Calculations on Ba(OH)₂·H₂O (#26) with r²SCAN and r²SCAN+rVV10 (remark: signs depend on the cell's orientation) yield a r42^ion of -0.25 pm/V, a r51^ion of -0.38 pm/V, a r23^ion of 0.01 pm/V, a r33^ion of 0.36 pm/V and a r13^ion of 0.15 pm/V.
Calculations on InAlO₃ (#194) with r2SCAN yield a vibrational Helmholtz energy A_vib at 50 K of 76 meV per atom, a vibrational Helmholtz energy A_vib at 100 K of 75 meV per atom, a vibrational Helmholtz energy A_vib at 200 K of 68 meV per atom, a vibrational Helmholtz energy A_vib at 298 K of 56 meV per atom, a vibrational Helmholtz energy A_vib at 600 K of -17 meV per atom and a vibrational Helmholtz energy A_vib at 1000 K of -169 meV per atom.
With HSE06 + spin-orbit coupling, we obtain for electrons in the conduction band of Bi₄Ta₂O₁₁ (#2) a maximum PF/τ at 300 K of 7.3 ×10¹⁰ W/(m K² s), a maximum PF/τ at 600 K of 9.9 ×10¹⁰ W/(m K² s) and a maximum PF/τ at 900 K of 11 ×10¹⁰ W/(m K² s).
Calculations on CaGa₂Sb₂O₇ (#155) with r2SCAN yield a highest polar LO phonon frequency of 895 1/cm.
With PBEsol + spin-orbit coupling, we obtain for SrAu₂Si₂ (#139) an intraband plasma frequency Ωp of 5.4 eV, a square root of the mean-square Fermi velocity of 0.84 ×10⁶ m/s, a spin-summed Fermi-level DOS of 0.31 per eV per atom, a λe-ph of 0.44, an electron-phonon coupling parameter for transport of 0.45 and an energy below which phonons contribute 50% of the transport coupling constant λtr of 8.0 meV.
With r²SCAN+rVV10 and r²SCAN, we obtain for PO₂F (#19) a frequency of the strongest IR mode of 971 1/cm, an absolute infrared intensity of the most intense band of 516 km/mol, a total infrared absorption intensity of 2323 km/mol and a highest polar LO phonon frequency of 1428 1/cm.
With r2SCAN, we obtain for θ-CuAl2 (I4/mcm) a maximum phonon frequency of 333 1/cm, a ⟨ωph⟩ of 211 1/cm, a first-moment Debye temperature of 405 K, a maximum phonon gap of 0 1/cm, a vibrational energy at 0 K of 39.2 meV per atom and a cv at 298 K of 0.580 J/(g K). Measurements on it find a Debye temperature of 402 K (single crystal, from elastic constants, pulse-echo-overlap elastic constants at 4.2 K).
With r²SCAN+U, we obtain for ZnFeSi2O6 (C2/c) (remark: without LO-TO splitting) a highest phonon wavenumber at q = 0 (without LO–TO splitting) of 1066 1/cm.
With r²SCAN + spin-orbit coupling, we obtain for electrons in the conduction band of NbO(AsO₄) (#85) a S (300 K, doping 1e+18 cm⁻³) of -515 μV K⁻¹, a S (300 K, doping 1e+19 cm⁻³) of -319 μV K⁻¹, a S (300 K, doping 1e+20 cm⁻³) of -143 μV K⁻¹ and a S (300 K, doping 1e+21 cm⁻³) of -37 μV K⁻¹.
With r2SCAN, we obtain for Zn₂GeSiN₄ (#121) (remark: signs depend on the cell's orientation) an e14 component of the piezoelectric stress tensor of -0.33 C/m2 and an e36 component of the piezoelectric stress tensor of -0.32 C/m2.
Calculations on CaVF₆ (#2) with r²SCAN+U yield a maximum phonon frequency of 722 1/cm, a highest LO phonon frequency at Γ of 722 1/cm, a ⟨ωph⟩ of 283 1/cm, a first-moment Debye temperature of 543 K, a maximum phonon gap of 71 1/cm and a vibrational energy at 0 K of 52.7 meV per atom.
With r²SCAN+U, we obtain for NiTi2O2(PO4)2 (P21/c) a mean on-site force constant Φii of Ni of 205 N/m, a mean on-site force constant Φii of Ti of 426 N/m, a mean on-site force constant Φii of P of 994 N/m and a mean on-site force constant Φii of O of 333 N/m.